Q: What does hybrid DFT (HSE06) give for Ge3PO4F3 [P1]?
A: The computed direct band gap is 5.722 eV.

Q: What does hybrid DFT (HSE06) give for monoclinic Cd2Mg8Se3STe6 [Pm]?
A: The computed direct band gap is 1.951 eV.

Q: What does GW (G₀W₀@r2SCAN) give for PbMgSe2 [Amm2]?
A: The computed direct band gap is 1.708 eV.

Task: estimate the HSE06+D3 result for triclinic C34H44 [P-1] (at 0.5 GPa).
Answer: computed direct band gap 2.151 eV and hole effective mass mh* harmonically averaged over directions 6.168 mₑ

Q: What does hybrid DFT (HSE06) give for monoclinic CuNbO3 [P21/c] (+2% biaxial strain in the (001) plane, other dimensions held)?
A: The computed direct band gap is 2.058 eV and the median optical transition energy is 6.059 eV.
Measurements on unstrained CuNbO3 (C2/m) find a smallest direct gap of 2.09 eV (powder, diffuse reflectance).

Task: estimate the vdW-DF-cx result for hexagonal Ba2SrI6 [P-62m].
Answer: computed direct band gap 2.959 eV

Q: What does PBEsol0 give for alpha-Zn2V2O7 [C2/c]?
A: The computed direct band gap is 5.079 eV.

Task: estimate the DFT (r2SCAN) result for triclinic C10H6S2 [P-1] (at 4 GPa).
Answer: computed direct band gap 2.171 eV

Task: estimate the TPSS result for K2NiF4-type Ca2GeO4 (+1.5% uniaxial strain along [110]).
Answer: computed direct band gap 3.502 eV

Task: estimate the HSE06+D3 result for trigonal Bi2Sb4SeTe8 [P3m1] (+2.25% shear strain between [1-100] and [11-20]).
Answer: computed direct band gap 0.448 eV, elastic strain energy 1.112 meV atom⁻¹ and stress in shear 0.609 GPa

Q: What does vdW-DF3-opt1 give for orthorhombic Ba3ZrTi2O9 [Cmmm] (at 6 GPa)?
A: The computed direct band gap is 2.239 eV.

Task: estimate the hybrid DFT (HSE06) result for orthorhombic Ag2NiGeSe4 [Pmn21] (remark: doubtful: it relaxed to a cell whose proportions differ from the given one's by over 8%).
Answer: computed direct band gap 0.764 eV

Task: estimate the GW (G₀W₀@PBEsol) result for GeSi6C7 [Imm2].
Answer: computed direct band gap 2.047 eV

Q: What does HSE06+D3 give for Bi4As2Se3 [P-3m1]?
A: The computed direct band gap is 0.748 eV.

Q: What does hybrid DFT (HSE06) give for orthorhombic YAlGeO5 [Pbam] (+3% biaxial strain in the (010) plane)?
A: The computed direct band gap is 5.702 eV.

Task: estimate the DFT (LDA) result for tetragonal Sr2AlTaO6 [P4/mmm] (started as P4/mmm (form 1)).
Answer: computed direct band gap 3.002 eV